compound  space group  system  theory  result  expt.
In2GaAlSe6  Cm  -  DFT (PBE)  E_form -0.6 eV/atom  -
InAlO3  R3m  under biaxial strain of -2.25% in the (10-10) plane, other dimensions fixed  HSE06@PBE  computed lowest direct bandgap 4.229 eV  -
Sr3VSn2O9  C2/c  -  PBE+U  E_form -2.7 eV/atom  -
Sc5In2N7  I4/mmm  uniaxial strain ∥ [001]: +1.5%  DFT (PBE)  E_strain 1.899 meV/atom; uniaxial stress (tension positive) 3.443 GPa  -
AuInSn  Amm2  uniaxial strain ∥ [001]: -2%  r2SCAN meta-GGA  volume per atom 24 A^3/atom  -
Ca2TiPtO6  C2/m  -0.5% biaxial strain in the (010) plane  MACE-MPA-0+D3(BJ) (machine-learned potential)  E_strain 0.676 meV/atom; average in-plane normal stress (+ tensile, − compressive) -1.937 GPa  -
zinc germanium nitride  P-6m2  -  rev-vdW-DF2  volume per atom 13 A^3/atom  ZnGeN2 (Pna21): volume 11.40 Å³/atom (diffraction)
SnSi2  I-4m2  biaxially strained by -0.8% in the (110) plane  GFN1-xTB (tight binding)  volume per atom 25 A^3/atom  -